Simulation summary

With SevenNet-0+D3(BJ) (machine-learned potential), we obtain for Li4GeS2O2 (space group #63) a volume of 13.8 Å³/atom.

With GGA-PBE, we obtain for germanium-I a volume of 23.9 Å³/atom. Experiment gives it a volume of 22.64 Å³/atom (298 K, diffraction).

With GGA-PBEsol, we obtain for Si4GeC2Sn (space group #156) a volume of 16.5 Å³/atom.

With PET-MAD-S 1.6 (machine-learned potential), we obtain for CuPt-type Ga2AsSb a volume of 25.8 Å³/atom.

Calculations on Hf3WO8 (space group #65) with GGA-PBE yield a volume of 12.6 Å³/atom.

With GGA-PBE, we obtain for BaSrHfSnO6 (space group #82) a volume of 14.4 Å³/atom.

Calculations on Nb6SiC2N3 (space group #38) with GGA-PBE yield a volume of 12.2 Å³/atom.

Calculations on GaAl5P6 (space group #25) with GFN1-xTB (tight binding) yield a volume of 21.6 Å³/atom.

With PET-OMat-S (machine-learned potential), we obtain for Fe2InSb (space group #4) a volume of 17.6 Å³/atom.

Calculations on CdZn3Se4 (space group #215) with PET-OMat-S (machine-learned potential) yield a volume of 25.1 Å³/atom.

With PBE+D3(BJ), we obtain for Al5Ga3Te2Se3S3 (space group #156) a volume of 24.7 Å³/atom.

Calculations on Ga4TeSeS2 (space group #8) with rev-vdW-DF2 yield a volume of 24.7 Å³/atom.